InGa<sub>3</sub>TeSe<sub>3</sub> (P3m1, no. 156), +2.4% [1-100]/[11-20] shear strain | PBE+D3 | calculated direct band gap 0.221 eV
antifluorite K<sub>2</sub>Te, under biaxial strain of -0.5% in the (110) plane | LDA | calculated direct band gap 1.961 eV
PtPdSe<sub>2</sub>S<sub>2</sub>, two-dimensional crystal, biaxial in-plane strain ε = +0.8% | PBEsol (remark: doubtful: the cell may not be fully relaxed) | calculated direct band gap 1.350 eV
zinc blende TiC (F-43m, no. 216) | HSEsol | calculated direct band gap 1.048 eV
magnesium vanadium oxide MgV<sub>2</sub>O<sub>6</sub> (C2/m, no. 12), at a pressure of 2 GPa | HSE03 | calculated direct band gap 3.627 eV
strontium lead titanium oxide Sr<sub>3</sub>PbTi<sub>2</sub>O<sub>9</sub> (P4/mmm, no. 123) | PBE+U | calculated direct band gap 0.992 eV
cubic perovskite NaMgF<sub>3</sub> | GW (G0W0 from PBE) | calculated direct band gap 10.81 eV
W2SSeTe2 (P3m1), under an applied pressure of 0.5 GPa | GLLB-SC | calculated direct band gap 1.340 eV
OsSe2 (Pnnm), on the lattice of FeSe2 | B3LYP | calculated direct band gap 2.284 eV
ordered Hf<sub>0.5</sub>Ti<sub>0.5</sub>O<sub>2</sub> (P2<sub>1</sub>/m, no. 11), uniaxial strain ∥ [010]: +3.6%, transverse dimensions constant | PBEsol | calculated direct band gap 2.798 eV
CSi<sub>2</sub>O<sub>6</sub> (C222, no. 21) | SCAN | calculated direct band gap 6.673 eV
tin lead oxide SnPbO<sub>3</sub> (Amm2, no. 38), under biaxial strain of -1.2% in the (001) plane | HSE06 | calculated direct band gap 4.725 eV; vs expt.: unstrained SnPbO3 (Fd-3m): band gap = 2.8 eV (powder, UV-vis diffuse reflectance)
monoclinic Li2ZrO3 (C2/c) | PBEsol | calculated direct band gap 3.856 eV; vs expt.: smallest direct gap = 5.5 eV (powder, UV-vis diffuse reflectance)
lead zirconium titanium oxide Pb<sub>2</sub>ZrTiO<sub>6</sub> (P4mm, no. 99), uniaxial strain ∥ [001]: -3% | GW (G0W0 from PBE) | calculated direct band gap 3.593 eV
GaB<sub>3</sub>N<sub>2</sub>P<sub>2</sub> (Cm, no. 8) | GFN1-xTB (tight binding) | calculated direct band gap 0.896 eV
hexagonal ZnS, uniaxial strain ∥ [11-20]: -2.4% | HSE06@PBE | calculated direct band gap 3.380 eV; vs expt.: unstrained ZnS (2H, P63mc): band gap = 3.91 eV (2 K, gap at Gamma)
tetragonal BaTiO<sub>3</sub>, +1.8% [110]/[001] shear strain | GW (G0W0 from PBE) (remark: doubtful: the cells may differ in a second way, such as a distortion that only some of them made, so their differences needn't come from the stated change) | calculated direct band gap 4.141 eV; vs expt.: unstrained BaTiO3 (tetragonal, P4mm): smallest direct gap = 3.05 eV (single crystal, 298 K, from k^2 extrapolation, optical absorption edge)
cubic PbTiO<sub>3</sub> | LDA | calculated direct band gap 1.526 eV
indium gallium aluminum nitride In<sub>2</sub>GaAl<sub>3</sub>N<sub>6</sub> (Cm, no. 8), (001) plane strained biaxially by -3.6%, remaining dimensions unchanged | PBE | calculated direct band gap 1.800 eV
Ge3Si3N8 (Pm), -0.75% biaxial strain in the (001) plane | HSE06@PBE | calculated direct band gap 5.033 eV
zirconium platinum sulfide ZrPtS<sub>4</sub> (P2/m, no. 10) | HSE06@PBE | calculated direct band gap 1.769 eV
cadmium zinc tungsten oxide CdZnW<sub>2</sub>O<sub>8</sub> (P2, no. 3), (001) plane strained biaxially by -3%, remaining dimensions unchanged | vdW-DF-cx | calculated direct band gap 2.885 eV
WSeTe (R3m, no. 160) | HSE06@PBE | calculated direct band gap 1.944 eV
α-quartz-type GaAsO4 (P3121), -2.4% uniaxial strain along [11-20] | PBE | calculated direct band gap 3.232 eV
ordered Zr<sub>0.8</sub>Hf<sub>0.2</sub>O<sub>2</sub> (Immm, no. 71), at a pressure of 12 GPa | HSE06 | calculated direct band gap 5.279 eV
InGaSSe (R3m), +0.8% biaxial strain in the (0001) plane | HSE06@PBE | calculated direct band gap 1.125 eV
SnGe<sub>2</sub>N<sub>4</sub> (R3m, no. 160) | LAK | calculated direct band gap 1.446 eV
Ga2AlP2Sb (P3m1) | TPSS (remark: doubtful: the gap is so narrow that the bands may be crossed or inverted) | calculated direct band gap 0.020 eV
lanthanum aluminum indium nitride LaAlInN<sub>3</sub> (P3m1, no. 156), same cell size and shape as YAlInN<sub>3</sub> | PBE0@PBE | calculated direct band gap 2.174 eV
Na2YAuF6 (Fm-3m) | PBEsol+SOC | calculated direct band gap 0.745 eV
Ca6GaN5 (P63/mcm) | PBEsol+D3 | calculated direct band gap 1.055 eV
AgLiClBr (P3m1, no. 156) | GW (G0W0 from PBE) | calculated direct band gap 3.922 eV